Calculated properties

compound	symmetry	case	method	remark	calculated E_gap [eV]	measured
hexagonal IrTiSi	No. 189	-	PBEsol+SOC	-	0.00	-
Sn8Pb	I4/mmm	-	HSE06	-	0.00	-
orthorhombic Ga₂TeSe	No. 46	+3% biaxial strain in the (001) plane, other dimensions held	PBEsol	-	0.00	GaTe0.5Se0.5 (alloy, monoclinic, C2/m): band gap = 1.8 eV (nanostructure, photoluminescence)
La2PbTiO6	R3	-	PBEsol	-	2.40	-
trigonal ScGe₂SbTe₅	No. 156	at 2 GPa	r2SCAN0	doubtful	1.05	-
rhombohedral Sn₇S₂Se₂Te₃	No. 166	on the lattice of Pb7S2Se2Te3	r2SCAN	doubtful: the gap is so narrow that the bands may be crossed or inverted	0.06	-
orthorhombic NiNa₂S₂	No. 72	-	optB88-vdW	not the ground state	0.00	-
chalcopyrite AgInSe2	I-42d	+2.4% uniaxial strain along [001]	GW (G0W0@HSE06)	-	0.99	unstrained AgInSe2 (chalcopyrite, I-42d): band gap = 1.24 eV (direct)
orthorhombic B₃P₂As	No. 25	at 4 GPa	evGW@r2SCAN	-	1.96	-
tetragonal CuV	No. 123	-	v2-sregTM	-	0.00	-
trigonal GaB₅P₆	No. 156	+3% biaxial strain in the (10-10) plane	HSE06	-	0.00	-
orthorhombic Pt₃V₂	No. 71	+3% biaxial strain in the (100) plane	OFR2	-	0.00	-
Cu3I2ClBr6	C2/m	on the lattice of Ag3I2ClBr6	PBEsol	-	0.00	-
diboron trioxide-I	-	started as P31	HSE06@PBE	-	8.53	band gap = 9.0 eV (α, hexagonal)
Hf2FeN	P63/mmc	-	WC	-	0.00	-
In2O3	Cmc21	-	GW (G0W0@HSE06)	-	3.45	In2O3 (cubic bixbyite, Ia-3): band gap = 2.9 eV